Q: What does r2SCAN give for Hf4Re3Be5 (P63/mmc)?
A: The total magnetic moment per atom is 0.00 μB per atom.

Q: What does HSE06 give for lithium calcium germanate (I4̄2m, tetragonal)?
A: The formation enthalpy is -2.32 eV per atom.

Task: estimate the HSE06 result for SrCuSF (P4/nmm, tetragonal).
Answer: calculated E_gap 2.81 eV
Experiment gives it a band gap of 3.1 eV.

Task: estimate the PBE force theorem, mean field result for Mn₂RhPt (Fm3̄m, cubic) (transition: Curie).
Answer: MFA Curie temperature from force-theorem Jij 287 K

Q: What does r2SCAN+U give for Ni2FeCr3O8 (R3m)?
A: The formation enthalpy is -1.93 eV per atom.

Q: What does r2SCAN+rVV10 give for Ca₄Sb₃ (I4̄3d, cubic) (spin polarization neglected)?
A: The formation enthalpy is -1.18 eV per atom.

Task: estimate the HSE06 with spin-orbit coupling result for Cs₃Au₃As₂ (R3̄m, rhombohedral).
Answer: minimum direct gap minus fundamental gap from HSE06 with spin-orbit coupling 0.07 eV and SOC-induced band gap narrowing (HSE06) 0.10 eV

Q: What does r2SCAN give for YCoGa₄ (Pmma, orthorhombic)?
A: The atomic volume is 16.6 Å³/atom.

Q: What does r2SCAN+rVV10 give for Cd₂SnSe₄ (I4̄, tetragonal)?
A: The ρ is 5.55 g/cm^3, the formation energy with respect to competing phases is 13 meV per atom and the E_coh per atom is 3.01 eV per atom.

Task: estimate the r2SCAN result for LaRuRhP₂ (P4/nmm, tetragonal).
Answer: atomic volume 17.9 Å³/atom

Q: What does r2SCAN give for MgMn₄BeAs₄ (P4̄m2, tetragonal)?
A: The total magnetic moment per atom is 0.00 μB per atom.

Task: estimate the r2SCAN result for Ti₂AuH₂ (I4/mmm, tetragonal).
Answer: total magnetic moment per atom 0.29 μB per atom

Task: estimate the r2SCAN+rVV10 result for CaSiO₂(OH)₂ (Cc, monoclinic).
Answer: bulk modulus (K) 86 GPa, shear modulus 50 GPa and Young's modulus E 126 GPa

Q: What does GW (G0W0 from HSE06) give for AlGeS (R3̄m, rhombohedral) (start: HSE06)?
A: The calculated E_gap is 1.49 eV.

Task: estimate the r2SCAN result for Rb2CuPdCl5 (P4/mmm).
Answer: ρ 3.73 g/cm^3, formation energy with respect to competing phases 11 meV per atom and E_coh per atom 3.17 eV per atom

Q: What does PBE give for Fe₃Ge₂ (R3̄m, rhombohedral)?
A: The atomic volume is 13.5 Å³/atom.

Q: What does rev-vdW-DF2 give for Ba₂ZnP₂ (Ibam, orthorhombic)?
A: The formation enthalpy is -0.98 eV per atom.

Q: What does PBE give for Ba₃BS₄Cl (I4/mcm, tetragonal)?
A: The atomic volume is 25.3 Å³/atom.

Task: estimate the r2SCAN+U result for vanadium(III) oxybromide (Pmmn, orthorhombic).
Answer: formation enthalpy -1.88 eV per atom

Task: estimate the r2SCAN+rVV10 result for BaCa₂Br₆ (Pbcn, orthorhombic).
Answer: ρ 3.81 g/cm^3, formation energy with respect to competing phases 16 meV per atom and E_coh per atom 4.08 eV per atom

Q: What does r2SCAN give for Na₂RuVO₆ (Fm3̄m, cubic)?
A: The formation enthalpy is -1.86 eV per atom.

Q: What does HSE06 give for Rb₂HgF₄ (I4/mmm, tetragonal)?
A: The calculated E_gap is 3.66 eV.

Task: estimate the r2SCAN result for Sr₂FeRuO₄ (I4/mmm, tetragonal).
Answer: total magnetic moment per atom 0.00 μB per atom

Task: estimate the r2SCAN+rVV10 result for AgZr₂Se₄ (P2/m, monoclinic).
Answer: atomic volume 23.6 Å³/atom

Q: What does r2SCAN give for KEu2BiO (P4/mmm)?
A: The largest atomic magnetic moment is 6.73 Bohr magnetons, the μ0M is 1.23 T, the absolute spin polarisation at the Fermi level is 98 % and the energy change from FM to the most stable non-FM ordering is 4 meV per magnetic atom.

Task: estimate the HSE06 result for LiMo₂S₄F (P3m1, trigonal).
Answer: calculated E_gap 1.67 eV

Q: What does r2SCAN+rVV10 give for niobium pentaiodide (P1̄, triclinic)?
A: The atomic volume is 38.5 Å³/atom.
Experiment gives it a volume of 37.95 Å³/atom (diffraction).

Task: estimate the r2SCAN result for CoFeO₂ (P2₁/m, monoclinic).
Answer: largest atomic magnetic moment 3.59 Bohr magnetons and μ0M 0.00 T

Task: estimate the LDA result for TiFeNiPt (P4/mmm, tetragonal).
Answer: ρ 12.18 g/cm^3 and DOS at EF 0.78 per eV per atom

Q: What does r2SCAN give for MgVS₂ (R3̄m, rhombohedral)?
A: The atomic volume is 16.9 Å³/atom.

Q: What does r2SCAN+U+rVV10 give for CoMoBr₆ (P1, triclinic)?
A: The formation enthalpy is -0.65 eV per atom.

Task: estimate the HSEsol result for BaLa₂Se₄ (C2/m, monoclinic).
Answer: calculated E_gap 2.69 eV